Computed values

| formula | space group | case | theory | remark | result | expt. |
|---|---|---|---|---|---|---|
| (10-10)-oriented Hf2As surface | No. 189 | 18.7 Å thick | LDA | doubtful: it includes the strain energy of another functional's geometry | surface energy per unit area 1.70 J m⁻² | - |
| Co2TaTi | No. 123 | neutral point defect V_Co, relative to the pure elements, supercell of 32 atoms | MACE-MPA-0 (machine-learned potential) | - | ΔEf 1.50 eV | - |
| B1 Ba1 Li1 O3 | P2₁/c | Zn-for-B substitution, substitution level 1/8 | optB86b-vdW | - | net spin magnetisation per cell 1 μ_B; maximum local spin moment 0.275 μ_B | - |
| PtRhFe4 | No. 216 | neutral point defect Fe_Rh, 24-atom simulation cell | r2SCAN | - | density of states within about 0.4 eV of the Fermi energy 0.644 states/eV per atom; near-EF spin polarization -56.39 %; net spin magnetisation per cell 51.41 μ_B; maximum local spin moment 3.240 μ_B | - |
| NbTe2 | No. 187 | two-dimensional structure, layer count 3 | v2-sregTM | - | calculated Eg 0.00 eV | bulk NbTe2 (C2/m): band gap 0 eV (a metal, no gap) |
| (110)-oriented SrAsH surface | No. 11 | 15.8 Å thick | HSE06 | - | EA 2.55 eV | - |
| EuRbS2O8 | No. 15 | neutral point defect V_S, 48-atom simulation cell | PBEsol | - | mean radial shift ⟨Δr⟩ of the defect's first neighbours (negative if inward) -0.453 angstrom; maximum host-atom displacement 1.706 angstrom | - |
| LaB3O6 | C2/c | Al substituting for B (3-fold site), 1 in 12 | TM | doubtful: it includes the strain energy of another functional's geometry | substitution energy E_sub -0.85 eV | - |
| In3Sc6CdMg2 | No. 12 | - | r2SCAN+D3(BJ)-ATM | - | density of states within about 0.4 eV of the Fermi energy 0.788 states/eV per atom | - |
| Ga4N2PSb | No. 25 | neutral point defect Ga_P, 32-atom simulation cell | PBEsol | - | density of states within about 0.4 eV of the Fermi energy 0.171 states/eV per atom | - |
| SnS2 | No. 166 | point defect Mn_Sn (site 2 of 2), 1-in-12 replacement | rVV10 | - | net spin magnetisation per cell 3 μ_B; maximum local spin moment 2.894 μ_B | - |
| Sn2Si4CGe5 | R3 | neutral O interstitial, 24-atom cell | BEEF-vdW | - | density of states within about 0.4 eV of the Fermi energy 0.107 states/eV per atom | - |
| Ba6S5Te | No. 12 | neutral point defect V_Ba (site 2 of 2), 36-atom simulation cell | r2SCAN+D3(BJ) | - | net spin magnetisation per cell 1.912 μ_B; maximum local spin moment 0.556 μ_B | - |
| LaCoPO | P4/nmm | - | HSE06 | - | calculated Eg 0.00 eV | band gap 0 eV (metallic, no gap) |
| ScTi2Zn6 | P6/mmm | (10-10) surface, 19.1 Å film | PBEsol | - | surface energy per unit area 1.76 J m⁻² | - |
| AlGaIn2As4 | No. 115 | neutral point defect V_In, 32-atom simulation cell | HSE06 | doubtful: the run may have ended in a false, metastable or unconverged electronic or spin state | calculated largest energy gap near the Fermi level 0.756 eV | - |
| Al4Cu4Mo3 | No. 8 | neutral point defect V_Cu (site 1 of 4), 33-atom simulation cell | r2SCAN | - | density of states within about 0.4 eV of the Fermi energy 0.518 states/eV per atom | - |
| AuRh2Sc5 | No. 69 | neutral point defect V_Au, 32-atom simulation cell | r2SCAN | - | density of states within about 0.4 eV of the Fermi energy 0.884 states/eV per atom | - |
| RhCo3As4P4 | No. 1 | - | r2SCAN0 | - | strong-absorption onset (α = 10 μm⁻¹) 2.532 eV; power reflection coefficient at 589 nm 40.90 %; refractive index at 589 nm 4.548; extinction coefficient at 589 nm 0.002; refractive index at 193 nm 2.149; extinction coefficient at 193 nm 3.209 | - |
| LiSr4Ta2NbO12 | I4/mmm | - | r2SCAN | - | V/N 13.0 Å^3/atom | - |
| TiMnO4 | I-4m2 | V substituting for Mn, 1 in 5 | PBEsol | - | net spin magnetisation per cell 12.99 μ_B; maximum local spin moment 2.534 μ_B | - |
| (110)-oriented Heusler InPd2Dy surface | - | 4.7 Å thick | GAM | - | near-EF spin polarization -86.11 %; maximum local spin moment 4.314 μ_B | - |
| YZrZn | Cmcm | neutral Zn vacancy, 36-atom cell | HSE06 | - | density of states within about 0.4 eV of the Fermi energy 0.668 states/eV per atom | - |
| CaLiCl3 | No. 161 | point defect Y_Ca, 1-in-6 replacement | r2SCAN+D3(BJ)-ATM | - | net spin magnetisation per cell 1 μ_B; maximum local spin moment 0.497 μ_B | - |